In experiments on LuFeO3 (orthoferrite, Pnma), the saturation moment per atom is 0.0108 μB (in a saturating field, weak ferromagnetic moment of canted antiferromagnet). With RPBE, we obtain for h-LuFeO3 (No. 185) a magnetic moment of 0.89 μB/atom.
With r2SCAN meta-GGA, we obtain for kagome LuMn6Sn6 a magnetic moment of 1.34 μB/atom.
With r2SCAN+rVV10, we obtain for a 2D form of Mn2AsPO6 (remark: not the ground state) a magnetic moment of 1.00 μB/atom.
Experiment gives Fe0.25Pt0.75 (alloy, Fm-3m) a saturation moment per atom of 0.94 μB (4.2 K, magnetization). Calculations on L12 Pt3Fe with DFT-LDA (remark: not the ground state) yield a magnetic moment of 1.05 μB/atom.
With r2SCAN meta-GGA, we obtain for orthorhombic Sb2V2P3Cl3 (No. 25) (under 2 GPa) a magnetic moment of 0.44 μB/atom.
With DFT (PBE), we obtain for tetragonal MnFeNi6 (No. 123) (uniaxially strained by +1.2% along [001]) a magnetic moment of 1.23 μB/atom.
Calculations on monoclinic FeCrAsO5 (No. 15) with r2SCAN meta-GGA yield a magnetic moment of 0.00 μB/atom.
In the lab, Mn4N (Pm-3m) shows a net moment of 0.22 μB/atom (on a bulk sample). With r2SCAN meta-GGA, we obtain for Mn4N (Pm-3m) (+2.4% biaxial strain in the (111) plane) a magnetic moment of 2.27 μB/atom.
Calculations on tetragonal Sr3ZrOsO7 (No. 107) with HSE06 hybrid DFT yield a magnetic moment of 0.07 μB/atom.
Calculations on tetragonal Mn2GaAlGe2 (No. 99) with LDA (VWN) yield a magnetic moment of 0.55 μB/atom.
With DFT (PBE), we obtain for trigonal CrTiNbN3 (No. 156) ((0001) biaxial strain, ε∥ = -3%, ε⊥ = 0) (remark: doubtful) a magnetic moment of 0.36 μB/atom.
Calculations on rhombohedral Co2Ni3Cu2 (No. 160) (-2% biaxial strain parallel to (0001)) with AM05 yield a magnetic moment of 0.70 μB/atom.
Calculations on cubic CoNiSi (No. 216) with r2SCAN meta-GGA yield a magnetic moment of 0.64 μB/atom.
When Co (P63/mmc) is measured, the saturation moment per atom is 1.7 μB (0 K). With RPBE, we obtain for hcp Co (relaxed from hcp) a magnetic moment of 1.63 μB/atom.
Calculations on orthorhombic CoNi2Cu3 (No. 47) ([010] axis strained by -3%, remaining dimensions unchanged) with LDA (VWN) yield a magnetic moment of 0.43 μB/atom.
As measured, FeSi (phase not stated) has a saturation moment per atom of 0.1 μB (5 K, disordered alloy, per Fe atom, magnetisation measurements). With DFT-LDA, we obtain for hexagonal FeSi (No. 194) (starting from the wurtzite structure) a magnetic moment of 0.00 μB/atom.
Calculations on hexagonal GdYN2 (No. 187) (under 15 GPa) with HSEsol yield a magnetic moment of 1.75 μB/atom.
With r2SCAN meta-GGA, we obtain for monoclinic Fe3CoPt4 (No. 12) (uniaxially strained by +1% along [001]) a magnetic moment of 1.64 μB/atom.
Calculations on Ti5Cr2N7 (C2/m) (C2/m order with 38% unlike pairs) with DFT (PBEsol) yield a magnetic moment of 0.20 μB/atom.
Calculations on monoclinic MnSbSe2I (No. 12) (+3% biaxial strain parallel to (001)) with DFT (PBE) yield a magnetic moment of 1.00 μB/atom.
With r2SCAN meta-GGA, we obtain for orthorhombic Mg3FeSi2O8 (No. 26) a magnetic moment of 0.29 μB/atom.
Calculations on cubic MnTe2 (No. 205) with DFT (PBEsol) yield a magnetic moment of 0.36 μB/atom.
Calculations on Ti2MnFe (P4/mmm) with DFT-LDA yield a magnetic moment of 0.13 μB/atom.
Calculations on orthorhombic CrTaO4 (No. 63) with DFT (PBEsol) yield a magnetic moment of 0.50 μB/atom.
With r2SCAN meta-GGA, we obtain for LiTi2VF11 (C2/m) a magnetic moment of 0.20 μB/atom.
Calculations on Fe5Co3Ni2 (P4/mmm) with DFT-LDA yield a magnetic moment of 1.90 μB/atom.
With r2SCAN meta-GGA, we obtain for rhombohedral RuAu4 (No. 166) ((0001) biaxial strain, ε∥ = +1.5%, ε⊥ = 0) a magnetic moment of 0.32 μB/atom.
Calculations on Rb2AuMnCl6 (P-3m1) with DFT (PBE) yield a magnetic moment of 0.40 μB/atom.
With DFT (PBE), we obtain for rhombohedral W3Mo3Co7 (No. 160) (uniaxially strained by +2% along [0001]) a magnetic moment of 0.13 μB/atom.
Calculations on tetragonal Ca2TiMnBi4 (No. 115) with DFT (PBEsol) (remark: doubtful) yield a magnetic moment of 0.35 μB/atom.
With DFT (PBE), we obtain for trigonal MnCrP2 (No. 164) a magnetic moment of 0.33 μB/atom.
With SCAN, we obtain for tetragonal Pb2TiTaO6 (No. 123) ([110] axis strained by +1.6%, remaining dimensions unchanged) (remark: doubtful) a magnetic moment of 0.07 μB/atom.